Compound  Space group  Case  Functional  Remark  Result  experimental value
rhombohedral Mg<sub>2</sub>Ni<sub>3</sub>B  R-3m  neutral nickel monovacancy (V<sub>Ni</sub>), 24-atom cell, from the pure elements  r²SCAN  -  defect formation enthalpy ΔH<sub>f</sub> 1.78 eV  -
BaMgPt2In  I-4m2  -  GGA-PBEsol  -  B<sub>0</sub> 80 GPa  -
MoVSeTe3  C2/m  sheet, 3 layers  DFT-LDA  -  DOS within ~0.2 eV of E<sub>F</sub> 0.734 states/eV per atom  -
Ir<sub>4</sub>Co  -  thin film exposing the (0001) face, about 11 Å thick ({111} on the underlying cubic axes)  PBEsol+DMFT  -  long-time d-shell moment in the paramagnet (maximum over sites) 0.647 μ_B; max. instantaneous d moment 1.579 μ_B; QP mass enhancement 1.304  -
orthorhombic CaFeO<sub>3</sub>(100) surface  -  7.9 Å film  HSE  doubtful  conduction band minimum below the vacuum level 6.28 eV  -
monoclinic ordered InP<sub>0.6</sub>As<sub>0.4</sub>(100) surface  C2  14.1 Å film  HSE  -  theoretical E<sub>g</sub> 1.46 eV  InP0.6As0.4 (alloy, F-43m): band gap = 0.93 eV (film, 4 K, photoluminescence)
monoclinic ordered Na<sub>0.875</sub>Li<sub>0.125</sub>O  C2/m  -  GGA-PBEsol  -  volume per atom 11.9 A^3/atom  -
MgPb2Se3  P-3m1  -  r²SCAN  -  volume per atom 26.5 A^3/atom  -
tetragonal Co<sub>2</sub>CuAl<sub>3</sub>(101) surface  P4/mmm  13.4 Å film  r²SCAN  doubtful: the cells may be in different spin or electronic states, so their differences needn't come from the stated change  γ<sub>surf</sub> 2.57 J/m²  -
orthorhombic Mn<sub>2</sub>Fe<sub>4</sub>Ni  Imm2  -  PBEsol+DMFT  -  theoretical E<sub>g</sub> 0.00 eV  -
cubic Rb<sub>2</sub>PoBr<sub>6</sub>  Fm-3m  antimony dopant on a polonium site (Sb<sub>Po</sub>), 1 in 4  vdW-DF2  -  M<sub>tot</sub> per cell 0.997 μ_B; largest local magnetic moment (spin contribution) 0.157 μ_B  -
monoclinic K<sub>4</sub>AuCuP<sub>2</sub>  C2/m  -  GGA-PBEsol  -  heat of formation -0.41 eV/atom  -
TiNi2Cu  Pmmn  (100) surface, 4.2 Å film  HSE  -  WF 4.44 eV  -
SrIrIn2  Cmcm  -  GGA-PBEsol  -  volume per atom 23.5 A^3/atom  -
orthorhombic ordered Hg<sub>0.4</sub>Zn<sub>0.6</sub>Se(100) surface  Imm2  8.2 Å film  HSE  -  γ<sub>surf</sub> 0.25 J/m²  -
orthorhombic HfNiP  Pnma  neutral nickel on the phosphorus site (Ni<sub>P</sub>), 24-atom cell  r²SCAN  -  mean radial displacement of the defect's first coordination shell (positive outward) 0.005 Å; maximum atomic displacement in the host lattice 0.184 Å  -